Calculated properties

## VBiC$_2$ [P6$_3$mc]
DFT-HSE06 results
calculated band gap: 0.4 eV

## Ni$_3$Co$_3$Fe$_2$ [Fmmm]
DFT-r2SCAN results
net spin moment: 1.7 μB/atom

## alpha-AlLiO$_2$ [R$\bar{3}$m], uniaxial strain ε = +1.6% along [1$\bar{1}$00]
DFT-PBE results
remark: without LO-TO splitting
top zone-centre optical mode: 696 cm-1

## TiRuSrBaO$_6$ [P4$_2$/mmc]
DFT-r2SCAN results
remark: doubtful
N(E) within ~0.4 eV of E$_F$: 0.185 states/eV per atom
maximum local spin moment: 1.094 μB

## NiCo$_3$Si$_8$ [I4/mmm], +2% (001) biaxial strain, out-of-plane dimension fixed
DFT-PBE results
mean nearest-neighbor separation: 2.355 Å
shortest center-to-vertex distance in the Co coordination polyhedron: 2.352 Å
longest Co–neighbour distance in the first coordination sphere: 2.354 Å

## MoReS2Se2, sheet
DFT-PBEsol results
cell length a: 3.139 Å
b-axis lattice constant: 5.546 Å
mean nearest-neighbor separation: 2.420 Å
geometric thickness (center to center of the outermost atoms): 3.433 Å
shortest center-to-vertex distance in the Se coordination polyhedron: 2.500 Å
longest Se–neighbour distance in the first coordination sphere: 2.569 Å

## AgCuSnSe3 [Cm]
DFT-r2SCAN results
remark: doubtful
N(E) within ~0.2 eV of E$_F$: 0.050 states/eV per atom

## MnFe$_3$Na$_3$O$_8$ [R$\bar{3}$m]
PBE+U results
maximum local spin moment: 4.280 μB

## Ag3CuCl2Br2 [R-3m]
GFN1-xTB (tight binding) results
G$_{Hill}$: 11.93 GPa
Hill-averaged Young's modulus: 33.69 GPa
c$_{11}$: 76.17 GPa
c$_{12}$: 49.67 GPa
c$_{13}$: 61.50 GPa

## SnCsI$_2$Br [Imma], chemically ordered, C2/m
DFT-r2SCAN results
remark: doubtful: it includes the strain energy of another functional's geometry
E$_{form}$: -1.3 eV/atom

## YVSe4 [P-6m2]
optB88-vdW results
net spin moment: 0.2 μB/atom

## Mo$_3$Ti$_3$Hf$_2$N$_8$ [Pm], uniaxial strain ε = +1% along [001]
PET-MAD-S 1.6 (machine-learned potential) results
V/N: 10 Å3/atom

## BiMgK [P4/nmm]
RPBE results
E$_{form}$: -0.5 eV/atom

## Yb [Im$\bar{3}$m]
PET-OMat-S (machine-learned potential) results
V/N: 30 Å3/atom
experimental value: Yb (Fm-3m): volume = 41.28 Å³/atom (diffraction)

## GaMn$_2$CrN [P4/mmm], ordered, space group P4/mmm, 67% unlike pairs
DFT (LDA) results
remark: doubtful
net spin moment: 0.4 μB/atom

## SnSi2O6 [C222], +3% biaxial strain in the (100) plane
PW91 results
calculated band gap: 2.8 eV

## LaF$_3$ [Pm$\bar{3}$m]
DFT-PBE results
min. optical phonon freq. at Γ (imag. as negative): 74.75 cm-1
mean high-frequency relative permittivity: 1.984
mean long-wavelength refractive index: 1.409
signed birefringence (n$_ε$ − n$_ω$): 0.000
experimental value: LaF3 (P-3c1): refractive index = 1.592 (single crystal, at 1064 nm, 300 K)

## V$_2$MnP$_2$O$_{10}$ [Fdd2]
PBE+U results
V/N: 11 Å3/atom

## cubic ZrBaO$_3$ [Pm$\bar{3}$m]
DFT-PBEsol results
B$_0$: 161 GPa

## rhombohedral double perovskite TaBiBa$_2$O$_6$, biaxially strained by +0.8% in the (0001) plane
B3LYP+D3(BJ)-ATM results
calculated minimum direct band gap: 4.026 eV
experimental value: TaBiBa2O6 (R-3): band gap = 3.2 eV (film, 40 nm, optical absorption)

## AlInS$_3$ [R3c]
PET-OMAD-S (machine-learned potential) results
V/N: 19 Å3/atom

## ordered Ge$_{1.5}$Si$_{0.5}$C [P6$_3$/mmc]
SevenNet-l3i5 (machine-learned potential) results
V/N: 13 Å3/atom

## fcc Ni, spin polarisation off
DFT (LDA) results
remark: doubtful
N(E) within ~0.4 eV of E$_F$: 2.055 states/eV per atom

## 4H-Ge, biaxially strained by +4.5% in the (0001) plane
DFT-r2SCAN results
E$_{strain}$: 44.58 meV/atom
half-trace of the in-plane stress tensor (compression negative): 6.345 GPa

## InGa2Al3N6 [P31m]
HSE06@PBE results
calculated band gap: 3.4 eV

## Fe2PtPd [P4/mmm]
DFT-PBE results
cell length a: 2.719 Å
length of lattice vector c: 7.529 Å
density: 12.33 g/cm^3
mean nearest-neighbor separation: 2.690 Å

## CdCsI$_2$Br [Pmmm], uniaxial strain ε = +2.4% along [010]
DFT-PBEsol results
min. optical phonon freq. at Γ (imag. as negative): 25.27 cm-1
mean high-frequency relative permittivity: 4.545

## SnAu$_2$Se$_3$ [Imm2]
DFT-PBEsol results
N(E) within ~0.2 eV of E$_F$: 0.238 states/eV per atom

## Ti2Si3C5 [P3m1], -1% uniaxial strain along [0001]
DFT-HSE06 results
remark: doubtful: the step to a band edge, which was taken from another method's bands, may not hold here
calculated band gap: 2.0 eV

## MoSeTe, 2D form
DFT-HSE06 results
calculated band gap: 1.9 eV

## NbBiK$_2$O$_6$ [Pmm2]
DFT-PBEsol results
calculated band gap: 0.0 eV

## CsCNTe [Pnma]
PBE+D3(BJ) results
conduction-band effective mass: 0.90 mₑ